First-principles data

| Compound | Symmetry | Method | Computed band gap [eV] | experimental value |
|---|---|---|---|---|
| CaHgO2 | R-3m, No. 166 | HSE06 | 3.8 | - |
| LaBiOSe2 | R-3m, No. 166 | HSE06+D3 | 1.5 | - |
| Co2FeO3F | C2/m, No. 12 | r2SCAN+U+rVV10 | 1.1 | - |
| MgSe | P42/mnm, No. 136 | HSE06 | 3.7 | MgSe (zinc blende, F-43m): band gap 4.05 eV (300 K) |
| CoCl2 | I41/amd, No. 141 | HSE06 | 3.6 | CoCl2 (R-3m): optical gap 3.35 eV (single crystal, charge-transfer absorption edge) |
| NbO | Pm-3m, No. 221 | PBE | 0.0 | band gap 0 eV (NaCl type, a metal, no gap) |
| Cs2PbZnF6 | P4mm, No. 99 | PBE0 | 4.9 | - |
| Be11C4N2 | P3m1 | HSE06 | 1.5 | - |
| RbAu4Pb | F-43m, No. 216 | r2SCAN | 0.0 | - |
| KTl2MoF6 | Fm-3m, No. 225 | r2SCAN+U | 2.4 | - |
| Rb2PtS2 | Immm, No. 71 | HSE06 | 2.4 | - |
| SrRhO3 | Pnma, No. 62 | r2SCAN | 0.0 | - |
| SnO2 | P-3m1 | DD-r2SCANH with spin-orbit coupling | 4.9 | SnO2 (P42/mnm): band gap 3.47 eV (298 K) |
| Mg2AlTaO6 | R3, No. 146 | an optimally tuned hybrid with spin-orbit coupling | 7.4 | - |
| CrAcO3 | Pm-3m, No. 221 | r2SCAN+U | 2.9 | - |
| Cs2TiCl6 | Fm-3m | HSE06 | 3.6 | Cs2TiCl6 (Fm-3m): optical gap 2.54 eV (film, optical absorption onset) |
| LiBPO4F | Cc, No. 9 | evGW0 | 11.0 | - |
| RaCd2P2 | I4/mmm, No. 139 | r2SCAN+rVV10 | 0.6 | - |
| LiMgAlH6 | P321, No. 150 | DD-RSH-CAM | 5.8 | - |
| ZnBe2MoN4 | P-42m, No. 111 | r2SCANh | 2.9 | - |
| NiCl2 | R-3m | PBE | 1.2 | band gap 4.7 eV (single crystal, 100 K, photoconductivity) |
| U5Ge3 | P63/mcm, No. 193 | PBE | 0.0 | - |
| MgCl2·2H2O | C2/m, No. 12 | HSE06 | 6.9 | - |
| TlCuHfS3 | Cmcm | HSE06 | 1.8 | - |